Q: What does r2SCAN+rVV10 give for AsK₂S₃ (C2/m, no. 12)?
A: The energy of formation is -0.93 eV/atom.

Q: What does r2SCAN give for tetragonal O₇Ru₂Sr₃?
A: The energy of formation is -2.23 eV/atom.

Q: What does r2SCAN+rVV10 give for Ca4S3 (R-3m)?
A: The energy of formation is -2.09 eV/atom.

Q: What does r2SCAN+rVV10 give for As₂CdGeRb (P-1, no. 2)?
A: The energy of formation is -0.40 eV/atom.

In experiments on Zr2Ni (I4/mcm), the formation enthalpy is -93.5 kJ/mol (by direct synthesis calorimetry).
Task: estimate the r2SCAN result for Zr2Ni (I4/mmm).
Answer: energy of formation -0.23 eV/atom

Q: What does r2SCAN give for HfZnAl (Imma)?
A: The energy of formation is -0.44 eV/atom.

Q: What does HSE06 give for Ba₂PbCeO₆ (barium lead cerium oxide) (R-3, no. 148)?
A: The energy of formation is -2.47 eV/atom.

Task: estimate the r2SCAN result for Sc₃AlN₂ (scandium aluminum nitride) (Cmcm, no. 63).
Answer: energy of formation -1.58 eV/atom